Calculated properties

B3N2As (I-4m2, No. 119), biaxially strained by +1.6% in the (001) plane; WC; computed smallest direct gap: 1.025 eV
CdZnSe2 (P-4m2, No. 115), [001] axis strained uniaxially by -2%; GGA-PBEsol; computed smallest direct gap: 0.745 eV [experiment: unstrained CdZnSe2 (alloy, F-43m): band gap 2.1 eV (experimental value quoted from Adachi's 2009 compilation)]
cubic CdSe (F-43m, No. 216); GW (G0W0 from PBEsol); computed smallest direct gap: 1.209 eV [experiment: band gap 1.7 eV (sphalerite, 300 K, direct)]
NaN3 (R-3m), at 3 GPa; HSE06@PBE; computed smallest direct gap: 5.669 eV
Al2AsSb (P-4m2, No. 115), biaxially strained by +0.75% in the (001) plane; r²SCAN; computed smallest direct gap: 1.048 eV
AlB2N3 (I-4m2, No. 119), biaxially strained by -1.6% in the (001) plane; MS2; computed smallest direct gap: 4.154 eV
SrAlSiH (P3m1, No. 156), biaxially strained by -0.75% in the (0001) plane; GW (G0W0 from PBE); computed smallest direct gap: 1.703 eV
beta-SiC, [110] axis strained uniaxially by -2.4%; PBE+D3(BJ); computed smallest direct gap: 4.301 eV [experiment: unstrained SiC (cubic, F-43m): smallest direct gap 6.0 eV (300 K)]